Calculated properties

| Compound | Symmetry | Case | measured | Method | Remark | Result |
|---|---|---|---|---|---|---|
| Rb$_{2}$HfCl$_{2}$I$_{4}$ | C2/m | uniaxially strained by -1% along [100] | - | r²SCAN | - | volume 38.4 Å³ per atom |
| Ta$_{4}$Se$_{3}$S$_{5}$ | P3m1 | constrained to the Pd$_{4}$Se$_{3}$S$_{5}$ lattice | - | rVV10 | doubtful: a control may not isolate what it is meant to, or may not be quite as described; without LO-TO splitting | maximum zone-center phonon frequency (no LO-TO splitting) 405 cm^-1 |
| MgCd$_{2}$STe$_{2}$ | P3m1 | - | - | N12 | doubtful | static ε$_{r}$ 10.5 |
| ZrRhNiCu | Pmmm | +4.5% uniaxial strain along [001] | - | HSE06 | - | calculated electronic band gap 0.00 eV |
| InAl$_{2}$P$_{2}$As | P3m1 | - | - | r²SCAN | - | lowest zone-centre optic mode frequency (negative when imaginary) 60.46 cm^-1; average lattice thermal conductivity at 300 K 26.02 W/m-K; 300 K lattice thermal conductivity (LTC) transverse to the c axis 31.14 W/m-K; c-axis lattice thermal conductivity at 300 K 15.77 W/m-K; mean κ$_{lat}$ of the monoisotopic crystal at T = 300 K 26.05 W/m-K |
| potassium zinc antimonide (K$_{4}$ZnSb$_{2}$) | R-3m | -2% biaxial strain parallel to (10-10) | - | PET-OMAD-S+D3(BJ) (machine-learned potential) | without LO-TO splitting | maximum zone-center phonon frequency (no LO-TO splitting) 304 cm^-1 |
| TaVWRu | P4mm | - | - | HSE06 | - | volume 15.0 Å³ per atom |
| NbW2C2N | Amm2 | - | - | SOGGA | - | density of states within about 0.2 eV of the Fermi energy 0.135 states/eV per atom |
| strontium yttrium lithium selenide (SrYLiSe$_{3}$) | Cmcm | - | - | r²SCAN | - | volume 25.1 Å³ per atom |
| TiZrNi2 | Amm2 | on the lattice of ScZrNi2 | - | WC | - | density of states within about 0.2 eV of the Fermi energy 0.981 states/eV per atom; Fermi velocity averaged over the Fermi surface 2.420 10⁵ m/s |
| InAl$_{3}$N$_{2}$As$_{2}$ | P3m1 | at p = 20 GPa | - | r²SCAN | - | volume change -13.51 % |
| PtAgCu2 | Cmmm | - | - | PBEsol | - | bulk modulus B$_{0}$ 184 GPa |
| yttrium indium gallium nitride (YInGa$_{2}$N$_{4}$) | I-4 | -2.4% biaxial strain parallel to (001) | - | HLE17 | - | calculated electronic band gap 1.99 eV |
| lithium platinum oxide (Li$_{2}$PtO$_{3}$) | C2/m | - | a = 5.184 Å (on the paper's own axes) | r²SCAN | - | a-axis lattice constant 5.195 Å; lattice parameter b 8.986 Å; unit cell dimension c 5.071 Å; ρ$_{calc}$ 7.673 g/cm^3; mean nearest-neighbour (NN) spacing 2.055 Å; lattice angle β of the conventional cell 110.0 deg |
| strontium ruthenium rhodium phosphide (SrRuRhP$_{2}$) | I-4m2 | - | - | LDA+SOC | - | density of states within about 0.2 eV of the Fermi energy 0.357 states/eV per atom |
| intermetallic Sc$_{2}$AgGa$_{3}$ | P3m1 | - | - | PBEsol | - | enthalpy of formation -0.57 eV atom⁻¹ |
| Ga$_{4}$B$_{2}$N$_{4}$AsP | Cm | - | - | PBEsol | doubtful | one-third of the trace of the high-frequency dielectric tensor 8.149; isotropically averaged refractive index n(λ → ∞) 2.855 |
| lanthanum ruthenium selenide (La$_{2}$RuSe) | R-3m | - | - | r²SCAN | - | density of states within about 0.2 eV of the Fermi energy 0.464 states/eV per atom |
| Ba$_{2}$Al$_{4}$Si$_{3}$As | P-4m2 | - | - | SG4 | - | lowest zone-centre optic mode frequency (negative when imaginary) 60.85 cm^-1 |
| hafnium ruthenium phosphide (HfRu$_{2}$P$_{2}$) | I4/mmm | - | - | PBEsol | - | enthalpy of formation -0.86 eV atom⁻¹ |
| cesium rubidium gold antimonide (CsRbAuSb) | P2$_{1}$/m | - | - | r²SCAN | doubtful | m$_{e}$* 0.56 m₀ |
| intermetallic YRuIrGa$_{2}$ | I-4m2 | - | - | r²SCAN | - | volume 17.8 Å³ per atom |
| B2 CoFe | Pm-3m | (110) biaxial strain, ε$_{∥}$ = +2.4%, ε$_{⊥}$ = 0 | unstrained CoFe (Pm-3m): ordered moment = 2.9 μB (for Fe) | r2SCAN+rVV10 | - | density of states within about 0.2 eV of the Fermi energy 0.302 states/eV per atom; Fermi velocity averaged over the Fermi surface 7.162 10⁵ m/s; electron spin polarization in an energy window around E$_{F}$ -13.01 %; highest spin magnetic moment among all atomic sites 3.140 μ_B; E$_{strain}$ 18.66 meV atom⁻¹; mean biaxial stress (tension positive) 10.57 GPa |
| Zn$_{2}$Cd$_{3}$SSe$_{4}$ | Imm2 | +0.75% biaxial strain parallel to (001) | - | PET-OMAD-S+D3(BJ) (machine-learned potential) | without LO-TO splitting | maximum zone-center phonon frequency (no LO-TO splitting) 297 cm^-1 |
| RbGaC$_{2}$O$_{6}$ | R-3 | - | - | mBEEF | - | enthalpy of formation -1.84 eV atom⁻¹ |
| K$_{2}$CdSiS$_{4}$ | C2 | - | - | PBEsol | doubtful: it relaxed to a cell whose proportions differ from the given one's by over 8% | directionally averaged hole effective mass (harmonic mean) 2.435 m₀ |
| nickel palladium silver oxide (NiPdAg$_{2}$O$_{4}$) | P2/m | -1% biaxial strain parallel to (001) | - | r2SCAN+rVV10 | - | E$_{strain}$ 1.409 meV atom⁻¹; mean biaxial stress (tension positive) -1.832 GPa |
| NiMnCo2B2 | Fmm2 | +1.5% shear strain between [001] and [100] | - | MACE-MPA-0 (machine-learned potential) | - | E$_{strain}$ 0.647 meV atom⁻¹; shear stress τ 1.558 GPa |
| gallium aluminum nitride (Ga$_{5}$AlN$_{6}$) | Cmmm | -1% biaxial strain parallel to (001) | - | PBEsol | without LO-TO splitting | maximum zone-center phonon frequency (no LO-TO splitting) 645 cm^-1 |
| zirconium tungsten germanide (ZrWGe) | P-62m | - | - | PET-OMAD-S (machine-learned potential) | without LO-TO splitting | maximum zone-center phonon frequency (no LO-TO splitting) 294 cm^-1 |
| titanium tungsten boride (TiW$_{3}$B$_{4}$) | Pmm2 | - | - | PET-OMAD-S (machine-learned potential) | - | volume 10.2 Å³ per atom |
| Zr$_{2}$CSb | R-3m | - | - | PBEsol | - | lowest zone-centre optic mode frequency (negative when imaginary) 96.27 cm^-1; phonon resistivity ρ$_{ph}$ perpendicular to c at T = 300 K 24.33 μΩ-cm; ρ$_{c}$ (phonon-limited, 300 K) 69.12 μΩ-cm; electron-phonon mass enhancement parameter λ 0.710; mean free path l$_{e}$ of conduction electrons at 300 K 3.770 nm |